We ran GGA-PBEsol on Pb2SnTiO6 (Amm2) (-1% biaxial strain in the (001) plane) and found that its a is 3.955 Å, its unit-cell parameter b is 7.886 Å, its c is 8.389 Å, its crystallographic density D_x is 8.592 g/cm^3, its nearest-neighbor distance averaged over all atoms is 2.036 Å and its smallest first-neighbour distance of titanium is 1.782 Å.
We ran GGA-PBEsol on CoNiSi4 (P4/mmm) (at 1.5 GPa) and found that its a is 3.765 Å, its c is 5.310 Å, its crystallographic density D_x is 5.074 g/cm^3, its nearest-neighbor distance averaged over all atoms is 2.295 Å, its smallest first-neighbour distance of cobalt is 2.291 Å and its longest Co–neighbour distance in the first coordination sphere is 2.291 Å.
We ran GGA-PBEsol on hexagonal Na3Sb (P63/mmc) and found that its a is 5.304 Å, its c is 9.433 Å, its crystallographic density D_x is 2.756 g/cm^3, its nearest-neighbor distance averaged over all atoms is 3.100 Å, its smallest first-neighbour distance of antimony is 3.062 Å and its longest Sb–neighbour distance in the first coordination sphere is 3.445 Å. In the lab, it shows a = 5.366 Å and a density of 2.68 g/cm³ (hexagonal, calculated from X-ray cell).
We ran GGA-PBE on Mg3B5C (Amm2) (-1.2% biaxial strain in the (010) plane) and found that its a is 3.473 Å, its unit-cell parameter b is 3.015 Å, its c is 15.50 Å, its crystallographic density D_x is 2.844 g/cm^3, its nearest-neighbor distance averaged over all atoms is 1.948 Å and its smallest first-neighbour distance of boron is 1.643 Å.
When RuIr (P4/mmm) is calculated with GGA-PBEsol, the a is 2.683 Å, the c is 3.805 Å, the crystallographic density D_x is 17.79 g/cm^3 and the nearest-neighbor distance averaged over all atoms is 2.683 Å.
We ran GGA-PBE on Dy2Cr3Mn9Ge12 (P2) and found that its a is 5.151 Å, its unit-cell parameter b is 16.37 Å, its c is 5.177 Å and its β (conventional cell) is 119.8 deg.
We ran GGA-PBE on 4H-Ge (+2.4% biaxial strain in the (0001) plane) and found that its a is 4.171 Å, its c is 13.23 Å, its crystallographic density D_x is 4.840 g/cm^3, its nearest-neighbor distance averaged over all atoms is 2.509 Å, its smallest first-neighbour distance of germanium is 2.495 Å and its longest Ge–neighbour distance in the first coordination sphere is 2.537 Å. Measurements on unstrained Ge (4-layer polytype, P63/mmc) find a = 3.99, c = 13.107 Å (powder X-ray diffraction refinement). Measurements on unstrained Ge (cubic, Fd-3m) find a density of 5.33 g/cm³ (298 K).
We ran PBE+D3(BJ) on VSn2S6 (P-3m1) (-3% uniaxial strain along [11-20]) and found that its a is 3.539 Å, its c is 17.17 Å, its crystallographic density D_x is 4.370 g/cm^3, its nearest-neighbor distance averaged over all atoms is 2.489 Å, its smallest first-neighbour distance of sulfur is 2.403 Å and its longest S–neighbour distance in the first coordination sphere is 2.558 Å.
When CoAuFeGe2 (Pmma) is calculated with GGA-PBE, the a is 5.209 Å, the unit-cell parameter b is 3.895 Å and the c is 7.352 Å.
We ran GGA-PBEsol on MoRu2Al (Fm-3m) and found that its a is 6.055 Å, its crystallographic density D_x is 9.724 g/cm^3 and its nearest-neighbor distance averaged over all atoms is 2.622 Å.
We ran GGA-PBEsol on CdZnTe2 (P3m1) and found that its a is 4.410 Å, its c is 14.61 Å, its crystallographic density D_x is 5.843 g/cm^3, its nearest-neighbor distance averaged over all atoms is 2.687 Å, its smallest first-neighbour distance of zinc is 2.627 Å and its longest Zn–neighbour distance in the first coordination sphere is 2.674 Å.
We ran GGA-PBE on La2RuNi3Si4 (P4mm) and found that its a is 4.111 Å and its c is 9.831 Å.
We ran GGA-PBEsol on awaruite (Ni3Fe) and found that its a is 3.487 Å, its crystallographic density D_x is 9.080 g/cm^3 and its nearest-neighbor distance averaged over all atoms is 2.466 Å. As measured, it has a = 3.552 Å (ordered Cu3Au type).
When Sr2RuNbO6 (P4/mmm) (+1% uniaxial strain along [110]) is calculated with GGA-PBE, the a is 4.043 Å, the c is 7.965 Å, the crystallographic density D_x is 5.934 g/cm^3, the nearest-neighbor distance averaged over all atoms is 2.140 Å, the smallest first-neighbour distance of strontium is 2.714 Å and the longest Sr–neighbour distance in the first coordination sphere is 2.967 Å.
When Pd2Ni2AuIn5 (Pm) (+2% biaxial strain in the (001) plane) is calculated with GGA-PBEsol, the a is 5.489 Å, the unit-cell parameter b is 4.480 Å, the c is 7.534 Å, the crystallographic density D_x is 9.871 g/cm^3, the nearest-neighbor distance averaged over all atoms is 2.668 Å and the smallest first-neighbour distance of nickel is 2.599 Å.
We ran PBE+D3(BJ) on Sb2TeSe (P3m1) (+1% biaxial strain in the (0001) plane) and found that its a is 4.234 Å, its c is 22.45 Å, its crystallographic density D_x is 6.433 g/cm^3, its nearest-neighbor distance averaged over all atoms is 2.945 Å, its smallest first-neighbour distance of antimony is 2.849 Å and its longest Sb–neighbour distance in the first coordination sphere is 3.293 Å.
We ran GGA-PBEsol on ScAl3O6 (R3) and found that its a is 4.921 Å, its c is 13.22 Å, its crystallographic density D_x is 3.986 g/cm^3, its nearest-neighbor distance averaged over all atoms is 1.888 Å, its smallest first-neighbour distance of oxygen is 1.861 Å and its longest O–neighbour distance in the first coordination sphere is 2.202 Å.
When CuAu-ordered Ga2AsSb (+1.5% uniaxial strain along [001]) is calculated with GGA-PBE, the a is 4.214 Å, the c is 6.069 Å, the crystallographic density D_x is 5.181 g/cm^3, the nearest-neighbor distance averaged over all atoms is 2.568 Å, the smallest first-neighbour distance of antimony is 2.657 Å and the longest Sb–neighbour distance in the first coordination sphere is 2.657 Å.
When a two-dimensional structure of SnO is calculated with r2SCAN meta-GGA, the a is 3.777 Å, the nearest-neighbor distance averaged over all atoms is 2.225 Å, the out-of-plane distance between the outermost atoms is 2.354 Å, the smallest first-neighbour distance of tin is 2.225 Å and the longest Sn–neighbour distance in the first coordination sphere is 2.225 Å.
We ran GGA-PBE on InAlN2 (I41/amd) (at 9 GPa) and found that its a is 4.399 Å, its c is 8.624 Å, its crystallographic density D_x is 6.757 g/cm^3, its nearest-neighbor distance averaged over all atoms is 2.035 Å and its ⟨d_NN⟩ (In site, 6-fold coordination) is 2.250 Å.
We ran GGA-PBE on PrRu3C2 (P6/mmm) and found that its a is 5.532 Å, its c is 2.877 Å, its crystallographic density D_x is 10.20 g/cm^3 and its nearest-neighbor distance averaged over all atoms is 2.271 Å.
When Ge8SSe7 (Pm) is calculated with rev-vdW-DF2, the a is 8.745 Å, the unit-cell parameter b is 3.866 Å, the c is 10.95 Å, the crystallographic density D_x is 5.229 g/cm^3, the nearest-neighbor distance averaged over all atoms is 2.566 Å and the β (conventional cell) is 90.17 deg.
When Pd4SiGe (P-6m2) is calculated with GGA-PBEsol, the a is 4.207 Å, the c is 5.575 Å, the crystallographic density D_x is 10.23 g/cm^3 and the nearest-neighbor distance averaged over all atoms is 2.536 Å.
When a two-dimensional structure of W2MoS3Se3 (+2.4% uniaxial strain in its plane, at right angles to a shortest lattice vector) is calculated with r2SCAN meta-GGA, the a is 3.235 Å, the unit-cell parameter b is 17.27 Å, the nearest-neighbor distance averaged over all atoms is 2.451 Å, the out-of-plane distance between the outermost atoms is 3.376 Å, the smallest first-neighbour distance of selenium is 2.529 Å and the longest Se–neighbour distance in the first coordination sphere is 2.568 Å.